First-principles data

compound  space group  system  method  remark  result  lab value
ordered Hg0.25Cd0.75Te  P-43m  temperature: 300  r2SCAN  -  lattice thermal conductivity along c at 300 K by the Boltzmann equation in r2SCAN 1.46 W/(m K)  -
AlPt2Cr2Ge  P-6m2  -  r2SCAN  -  formation energy -0.57 eV per atom  -
Mg3WN4  Pmn21  -  r2SCAN  -  lattice thermal conductivity in its best direction at 300 K by the Boltzmann equation in r2SCAN 41.82 W/(m K)  -
NaGaTe2  I4/mcm  -  r2SCAN  -  electronic permittivity by r2SCAN 8.35  -
Y2Au2In  P4/mbm  -  r2SCAN  -  density 9.74 g/cm³; energy above competing phases -9 meV/atom; cohesive energy 4.41 eV/atom; states at Fermi level 0.63 per eV per atom  -
Fe3VSi2  C2/m  -  r2SCAN  -  largest atomic moment 0.96 μB; magnetisation 0.00 T; size of the spin polarisation at Fermi level 0.00 %  -
Tl2In17  R-3m  -  r2SCAN  -  net magnetic moment 0.00 μB per atom  -
AgSrO2  C2/m  -  HSE06  -  calculated least direct gap 2.01 eV; density 6.10 g/cm³; energy above competing phases 23 meV/atom  -
MgCdSi2P4  I-4  bands: hse06, direction: fastest, kelvin: 300, field: 100, length: 50, height: 0.19  ensemble Monte Carlo (on r2SCAN's valleys corrected by HSE06, with an input set by hand)  with an input chosen by hand  maximum drift velocity of electrons 1.18 10⁷ cm/s; field at which electrons reach 90% of their maximum velocity 39 kV/cm; fall of the electrons' velocity between the field of its maximum and twice that field 11 %; drift velocity of electrons at 100 kV/cm 1.11 10⁷ cm/s; mean energy of electrons at 100 kV/cm 0.255 eV; mean velocity of electrons over their first 50 nm at 100 kV/cm 1.48 10⁷ cm/s  -
AlTe  P6_3/mmc  -  r2SCAN+rVV10  -  lattice thermal conductivity along a at 300 K by the Boltzmann equation in r2SCAN 24.28 W/(m K); lattice thermal conductivity along b at 300 K by the Boltzmann equation in r2SCAN 24.28 W/(m K); lattice thermal conductivity along c at 300 K by the Boltzmann equation in r2SCAN 1.77 W/(m K); free path beyond which half of the heat is carried at 300 K by the Boltzmann equation in r2SCAN 101.8 nm; mean lattice thermal conductivity with one isotope of each element at 300 K by the Boltzmann equation in r2SCAN 18.94 W/(m K); share of the heat-carrying phonons' scattering that is by four-phonon collisions at 300 K by the Boltzmann equation in r2SCAN 15.2 %  -
Mo2GdBaN5  P4/mmm  -  Meep, on r2SCAN  -  contrast of the mask's dense lines 99.6 %; mask's difference in best focus between two pitches 6.6 nm  -
Sc2GeN  P63/mmc  -  r2SCAN  -  width of the hyperbolic range of photon energy 0.00 eV; chroma C* 4; lightness L* 77; redness a* 3; yellowness b* -3; least plasma energy over polarisations 1.85 eV  -
MgSiO3 post-perovskite  Cmcm  -  r2SCAN  -  volume 8.1 Å³ per atom  MgSiO3 (Pbca): volume 10.39 Å³/atom (diffraction)
double perovskite SmBa2SbO6  -  (111) surface  r2SCAN+rVV10  -  surface energy 1.74 J/m²  -
Ga2Te5  I4/m  temperature: 300  PBEsol  -  lattice thermal conductivity along c at 300 K by the Boltzmann equation in PBEsol 3.07 W/(m K)  -
CaAsP2  P-1  -  HSE06  -  volume 21.2 Å³ per atom  -
Ni3As2O8  Cmce  gap: G0W0, wavelength: 248, period: 100, width: 30, height: 150  r2SCAN+U with the gap of VASP's G0W0@r2SCAN, with independent particles  -  film's refractive index n at 248 nm 2.56; film's extinction coefficient k at 248 nm 0.33  -
Al2SiTe  I-42d  temperature: 300, grain: 50, mass of: Al, mass: 69.7  Boltzmann equation in r2SCAN, with Al's mass set to 69.7  -  share of the lattice thermal conductivity that is tunnelling between modes at 300 K by the Boltzmann equation in r2SCAN, with one element's mass changed 0.71 %; share of the heat-carrying phonons' scattering that is by four-phonon collisions at 300 K by the Boltzmann equation in r2SCAN, with one element's mass changed 10.6 %; free path beyond which half of the heat is carried at 300 K by the Boltzmann equation in r2SCAN, with one element's mass changed 169.7 nm; lattice thermal conductivity along a at 300 K by the Boltzmann equation in r2SCAN, with one element's mass changed 14.49 W/(m K); lattice thermal conductivity along b at 300 K by the Boltzmann equation in r2SCAN, with one element's mass changed 14.49 W/(m K); lattice thermal conductivity along c at 300 K by the Boltzmann equation in r2SCAN, with one element's mass changed 13.57 W/(m K)  -
Sc3AsSe2  P-3m1  -  r2SCAN  -  density 4.98 g/cm³; energy above competing phases 19 meV/atom; cohesive energy 5.11 eV/atom; states at Fermi level 0.51 per eV per atom  -
Ni2K3F7  I4/mmm  -  r2SCAN+U with the gap of HSE06, with independent particles  -  film's extinction coefficient k at 365 nm 0.00; film's refractive index n at 365 nm 1.51  -
MgLi2Cl4  Imma  -  HSE06  -  formation energy -1.98 eV per atom  -
AlPd2Y2  Immm  -  r2SCAN  -  resistivity at 300 K of a square wire 8 nm wide in r2SCAN 23.6 μΩ cm  -
BaTiF6  Fm-3m  -  r2SCAN+U+rVV10  -  hole mass in the lightest direction 14.02 mₑ; hole mass in the heaviest direction 14.02 mₑ; distance from the holes' edge to the other spin's 0.00 eV; holes' distance to the next band at their edge 0.00 eV  -
CoFeSi  Pnma  (001) surface  r2SCAN  -  surface energy 1.89 J/m²  -